Computed values

1. InGaBAs₃ [Imm2], Al-on-In substitution, 1 in every 5 substituted: MACE-MPA-0 (machine-learned potential) substitutional energy -0.64 eV
2. SiP [R-3m]: HSE06+D3 average volume per atom 20.5 Å3/atom; vs experimental value: SiP (Cmc21): volume 20.64 Å³/atom (293 K, diffraction)